With PBEsol, we obtain for Hg2ZnTe3 in I-4m2 (remark: without LO-TO splitting) a highest optical phonon frequency at Γ of 169 cm⁻¹.

With PET-OMAD-S (machine-learned potential), we obtain for Ca2N in R-3m (+0.75% biaxial strain in the (0001) plane) (remark: without LO-TO splitting) a highest optical phonon frequency at Γ of 396 cm⁻¹.

Measurements on CuInO2 (R-3m) find a highest zone-centre phonon of 678 cm⁻¹ (3-layer polytype, powder, Raman). With PBE, we obtain for 3R-CuInO2 (remark: without LO-TO splitting) a highest optical phonon frequency at Γ of 626 cm⁻¹.

With PET-MAD-S 1.6 (machine-learned potential), we obtain for VWN in P4/nmm (remark: without LO-TO splitting) a highest optical phonon frequency at Γ of 554 cm⁻¹.

In the lab, CaCO3 (calcite, R-3c) shows a highest zone-centre phonon of 1440 cm⁻¹ (powder, film, micro-Raman). Calculations on calcite CaCO3 in R-3c with PBEsol (remark: without LO-TO splitting) yield a highest optical phonon frequency at Γ of 1431 cm⁻¹.

Calculations on YTaSe4 in P2/c with PET-OMAD-S (machine-learned potential) (remark: without LO-TO splitting) yield a highest optical phonon frequency at Γ of 266 cm⁻¹.

Calculations on NaNCO in R3m ((0001) in-plane biaxial strain of +1.5%) with PBEsol (remark: without LO-TO splitting) yield a highest optical phonon frequency at Γ of 2260 cm⁻¹.

Calculations on AuIn2 in Fm-3m with PBEsol (remark: without LO-TO splitting) yield a highest optical phonon frequency at Γ of 122 cm⁻¹.